Computed values

Calculations on HfW2C3 [P63/mmc] with r²SCAN yield a crystal density of 14.75 g/cm³, a decomposition energy (negative if stable) of 41 meV/atom, a cohesion energy of 7.96 eV per atom and a density of states at the Fermi level of 0.09 per eV per atom.

With r2SCAN+U+rVV10, we obtain for CuMgTeSe3O10 [P1] a crystal density of 4.70 g/cm³ and a decomposition energy (negative if stable) of 40 meV/atom.

Calculations on Sr4O3 [R-3m] with rev-vdW-DF2 yield a crystal density of 4.49 g/cm³, a decomposition energy (negative if stable) of 91 meV/atom and a density of states at the Fermi level of 0.36 per eV per atom.

With r²SCAN, we obtain for the (131) CrB-type ZrPt surface a WF of 3.8 eV.

Calculations on Ti5PtB8 [P-6m2] with r²SCAN yield an atomic volume of 10 A^3/atom.

With r²SCAN, we obtain for ZnInGaON2 [Cc] a formation energy of -0.8 eV per atom.

With r²SCAN, we obtain for LaAg4Sc3S8 [P3m1] a crystal density of 4.52 g/cm³, a decomposition energy (negative if stable) of 51 meV/atom and a cohesion energy of 4.62 eV per atom.

With revTPSS, we obtain for TiNb15Co16Ge12Si4 [I-43m] a magnetic moment per atom of 0.0 Bohr magnetons per atom.

Experimentally, PbO2 (tetragonal, P42/mnm) has a formation enthalpy of -277.4 kJ/mol (298 K). Calculations on PbO2 [P63mc] with r2SCAN+rVV10 yield a formation energy of -0.9 eV per atom.

Calculations on Ti4Ta2Sn3C4 [P-6m2] with DFT-LDA yield a G of 108 GPa and a tensile modulus of 269 GPa.

With r²SCAN, we obtain for Mg3Ga9As11 [R3m] a G of 40 GPa and a tensile modulus of 99 GPa.

With r²SCAN, we obtain for LaY2Co [Pnma] a crystal density of 5.73 g/cm³ and a cohesion energy of 4.27 eV per atom.

With GGA-PBEsol, we obtain for Sr29Pb2La2Cr31O128 [I-4] a calculated band-gap energy of 1.3 eV.

Calculations on the (201) CaCl2 surface [Pa-3] with r2SCAN+rVV10 yield a surface energy γ of 0.5 J m-2.

In the lab, CaTiO3 (I4/mcm) shows a volume of 11.76 Å³/atom (298 K, diffraction). With r²SCAN, we obtain for tetragonal CaTiO3 an atomic volume of 11 A^3/atom.

Calculations on P replacing S (PS) in CdZn2Be2S5 [P21] with the study of a defect (r2SCAN+rVV10, against HSE06's band edges, with one trapped carrier's self-interaction removed) yield a formation energy of the defect with the Fermi level at mid-gap, under growth conditions that favour it of 0.73 eV.